DFT results

- CdIn3 (space group P6_3/mmc, hexagonal), (0001) surface, slab thickness = 8.1 Å: DFT-PBEsol work function Φ 4.0 eV
- CoPtSi2 (space group Pmn2_1, orthorhombic), (100) surface, slab thickness = 5.1 Å: MACE-MPA-0 (machine-learned potential) surface energy σ 1.8 J/m^2
- sinoite (Si2N2O), (110) surface, slab thickness = 4.7 Å: MACE-MPA-0 (machine-learned potential) surface energy σ 1.7 J/m^2
- Ge3Si3N8 (space group P-6), O substituting for N (next to 3 Ge), 12.5% O: mBJ theoretical max. energy gap near EF 3.456 eV, theoretical highest occupied to lowest unoccupied eigenvalue gap 0.000 eV
- YLuO3 (space group P3m1), (11-20) surface, 7.3 Å film: DFT-PBE surface energy σ 1.4 J/m^2
- TiNbCu2 (space group P4mm, tetragonal), (110) surface, slab thickness = 6.6 Å: DFT-PBEsol surface energy σ 2.2 J/m^2
- GeSe2 (space group P-3m1, trigonal), two-dimensional structure, 4 ML: optB88-vdW work function Φ 6.0 eV
- W2S3Te (space group Pmn2_1, orthorhombic): PBE+D3(BJ) ΔEf -0.7 eV per atom
- ZnCdSiGeO6 (space group R3, rhombohedral): DFT-PBE ΔEf -1.6 eV per atom
- Ga2AlAsSb2 (space group Imm2): DFT-PBE ΔEf -0.2 eV per atom
- NaCl-type SnSe, (001) surface, slab thickness = 8.9 Å: MS2 IP 4.1 eV; vs experiment: SnSe (orthorhombic (GeS-type, Pnma)): ionisation energy = 4.92 eV ((100) face, XPS secondary cut-off)
- YPt5 (space group P6/mmm): DFT-r2SCAN average DOS within approximately ±0.4 eV of the Fermi level 0.632 states/eV per atom
- PtTe2 (space group P-3m1, trigonal), neutral Pt self-interstitial, tellurium-rich, 27 atoms/cell: PET-OMat-S (machine-learned potential) formation energy E_f 2.3 eV
- W2S5O (space group I4/mmm): DFT-r2SCAN volume 23 Å³ per atom
- Ag2GaSn (space group P-6m2, hexagonal): DFT-r2SCAN (remark: doubtful: it includes the strain energy of another functional's geometry) ΔEf 0.1 eV per atom
- LiZnSb (space group P6_3mc, hexagonal), (11-20) surface, slab thickness = 6.5 Å: DFT-PBEsol (remark: doubtful: it includes the strain energy of another functional's geometry) surface energy σ 0.5 J/m^2